Calculated properties

As measured, (SF3)(BF4) (Pnma) has a volume of 13.77 Å³/atom (diffraction).
Task: estimate the r2SCAN+rVV10 result for (SF$_3$)(BF$_4$) (P3, trigonal).
Answer: volume 13 Å³/atom

Q: What does r2SCAN+U give for Na$_2$NiHfO$_4$ (P2/c, monoclinic)?
A: The volume is 11 Å³/atom.